Pb₅S₃Se₂ (No. 71) by HSE06 (remark: doubtful) -> hole conductivity effective mass (directional harmonic mean) 0.123 m₀
TiMo₃Ga₂C₂ (No. 156) by LDA -> heat of formation -0.4 eV per atom
WVS₂Se₂ (No. 187) by LDA (remark: doubtful) -> heat of formation -0.9 eV per atom
PtCd₅ (No. 65), at the lattice parameters of PtAu₅ by PBEsol -> density of electronic states g(E) within roughly 0.2 eV on either side of the Fermi level 0.234 states/eV per atom
Mg₆SiAl (No. 123) by PBEsol -> bulk modulus 49 GPa
D022 TaNi₃ (No. 139), -1.2% biaxial strain parallel to (100) by PET-OMat-S (machine-learned potential) -> lowest zone-centre optic mode frequency (negative when imaginary) 163.2 cm-1
Au₂In₃Ag (No. 160) by PET-OMAD-S (machine-learned potential) -> C44 5.08 GPa, Poisson's ratio (Voigt–Reuss–Hill average) 0.448, isotropic aggregate VP 2.838 km/s, aggregate shear-wave velocity VS 0.872 km/s, Debye temperature from elastic wave velocities 104.9 K
δ-Pd₂Al₃ (No. 164) by SG4 -> V/N 16 A^3/atom
B2 ZrZn by PBEsol -> V/N 18 A^3/atom [experiment: volume 18.56 Å³/atom (diffraction)]
CdZnSe₂ (No. 8) by HSE06 -> V/N 26 A^3/atom
PbTiO₃ (No. 160) by r2SCAN -> V/N 13 A^3/atom [experiment: PbTiO3 (P4mm): volume 12.67 Å³/atom (158 K, diffraction)]
RbCu₃Se₂ (No. 164) by PBEsol -> V/N 26 A^3/atom
BaFe₂C₂ (No. 139), under biaxial strain of +3% in the (001) plane, other dimensions fixed by MACE-MPA-0 (machine-learned potential) (remark: without LO-TO splitting) -> highest phonon wavenumber at q = 0 (without LO–TO splitting) 537 cm-1
LaCl (C2/m) by optPBE-vdW -> V/N 34 A^3/atom
VAsP (C2/m) by PBEsol (remark: without LO-TO splitting) -> highest phonon wavenumber at q = 0 (without LO–TO splitting) 392 cm-1
GaAl₃N₄ (No. 8), -1.5% biaxial strain parallel to (001) by r2SCAN -> maximum first-shell bond length around gallium 1.942 Å, out-of-plane strain ε⊥ for the (001) orientation 1.005 %
calcite CaCO₃, external pressure of 8 GPa by PBEsol -> calculated bandgap 5.1 eV
Mo₃Co₃Al₂ (No. 155) by EAM (force field) (remark: without LO-TO splitting) -> highest phonon wavenumber at q = 0 (without LO–TO splitting) 311 cm-1
SrMgCu₂Hg₂ (No. 164) by r2SCAN -> V/N 22 A^3/atom
InBPSb (No. 25) by r2SCAN -> volumetric mass density 5.367 g cm⁻³, average nearest-neighbor distance 2.330 Å, unit cell dimension a 3.255 Å, b-axis lattice constant 3.514 Å, cell parameter along the c axis 15.06 Å, B-site bond length averaged over the 4 nearest neighbours 2.063 Å
Zn₂GeO₄ (No. 65) by PBEsol -> heat of formation -1.6 eV per atom
chalcostibite CuSbS2 (Pnma) by r2SCAN+D3(BJ) -> lowest zone-centre optic mode frequency (negative when imaginary) 33.30 cm-1
TiTa2Sb (P42/mmc) by BEEF-vdW -> density of electronic states g(E) within roughly 0.2 eV on either side of the Fermi level 1.144 states/eV per atom
La4S2TeSeH4 (C2/m) by PET-MAD-S 1.6 (machine-learned potential) -> V/N 20 A^3/atom